formula & symmetry & system & theory & formation energy [eV per atom] & expt. \\
\hline
monoclinic Y$_2$Zr$_3$Ge$_4$ (yttrium zirconium germanide) & P2$_1$/c, No. 14 & - & r2SCAN & -0.98 & - \\
orthorhombic Th$_3$Si$_2$S & Immm, No. 71 & - & r2SCAN & -1.22 & - \\
HfTaCO & P21/m & no spin & r2SCAN & -1.54 & - \\
orthorhombic GdBiSe$_3$ (gadolinium bismuth selenide) & Pnma, No. 62 & - & r2SCAN+rVV10 & -1.25 & - \\
hexagonal La-Fe-Sn compound La$_6$FeSn$_2$ & P$\bar{6}$2m, No. 189 & - & r2SCAN & -0.47 & - \\
cubic Gd$_3$ScO$_6$ (gadolinium scandium oxide) & Ia$\bar{3}$, No. 206 & - & r2SCAN & -3.72 & - \\
La2Cu2Ag & Cmmm & - & LDA & -0.19 & - \\
PtGa & P63/mmc & - & r2SCAN & -0.71 & PtGa (P213): formation enthalpy -114.6 kJ/mol, or -0.5939 eV/atom (298 K, direct synthesis calorimetry) \\
orthorhombic calcium tellurite (CaTeO$_3$) & Pnma, No. 62 & - & r2SCAN+rVV10 & -2.16 & CaTeO3 (phase not stated): formation enthalpy -2.328 eV/atom \\
Ag16Hg8CoSi7O32 & P1 & - & r2SCAN & -1.14 & - \\
Ba3ZnO4 & Pnma & - & r2SCAN & -2.45 & - \\
hexagonal V$_{36}$Rh$_{17}$C$_{18}$Sb & P$\bar{6}$m2, No. 187 & - & r2SCAN & -0.55 & - \\
Tm2Mo2C3 & C2/m & - & r2SCAN & -0.48 & - \\
θ-CuAl2 & I4/mcm & - & PBEsol & -0.17 & formation enthalpy -40.2 kJ/mol (θ) \\
tetragonal La$_2$Sc$_2$O (lanthanum scandium oxide) & P4/mmm, No. 123 & - & r2SCAN & -1.28 & - \\
pyroxene-type iron metagermanate & - & - & HSE06 & -1.69 & - \\